r2SCAN predicts that BGSe (BaGa4Se7) (Pc) has a cell parameter a of 7.696 Å, a cell parameter along the b axis of 6.585 Å and a c-axis lattice parameter of 14.86 Å. As measured, BaGa4Se7 (Pc) has a = 7.625, b = 6.511, c = 14.702 Å (X-ray diffraction, on the paper's own axes). r2SCAN predicts that a LaRhGe3(100) slab (I4mm) (t_film = 8.8 Å) has a DOS within ~0.2 eV of E_F of 0.456 states/eV per atom. PBEsol predicts that a neutral Ni vacancy (site 1 of 2) in Ni3Al5 (C2/m) (32-atom cell) has a mean radial displacement of the defect's first coordination shell (positive outward) of 0.008 Å and a maximum host-atom displacement of 0.109 Å. PBE+D3(BJ) gives Mg replacing Tl (Mg_Tl) (next to 3 Te and 1 Tl) in Tl2Ga2Se3Te (P3m1) (25% Mg doping) a calculated E_gap (HOMO-LUMO) of 0.000 eV. PBE+D3(BJ) gives a neutral Se monovacancy (V_Se) in 1T-titanium diselenide (P-3m1) (27-atom supercell, Ti-rich conditions) an E_f of 0.73 eV. r²SCAN+D3(BJ) gives Bi replacing Te (Bi_Te) in cubic mercury telluride (F-43m) (25% Bi doping) (remark: doubtful) a total magnetization of the cell of 0.400 μB and a largest local magnetic moment (spin contribution) of 0.068 μB. MACE-MPA-0 (machine-learned potential) gives Ta2ZnSi (Pmmm) a volume per atom of 15.4 Å³/atom. PW91 predicts that the (110) facet of germanium (Ge) (Ia-3) (hydrogen-terminated film, 7.5 Å thick) has a calculated E_gap of 0.52 eV. r2SCAN predicts that a neutral Si monovacancy (V_Si) in HfSiC2 (R3m) (cell size N_atoms = 28) has a calculated E_gap (HOMO-LUMO) of 0.000 eV. PET-OMAD-S+D3(BJ) (machine-learned potential) predicts that MoSeTe (P6_3mc) (remark: without LO-TO splitting) has a highest optical phonon frequency at Γ of 328 cm^-1. PBE predicts that a zinc-blende gallium arsenide(110) slab (t_film = 16.3 Å) has a calculated E_gap of 0.71 eV. Measurements on bulk GaAs (zincblende, F-43m) find a band gap of 1.4 eV. PBE gives the (100) surface of orthorhombic OsB2 (Pmmn) (7.2 Å film) a surface energy per unit area of 2.53 J/m2.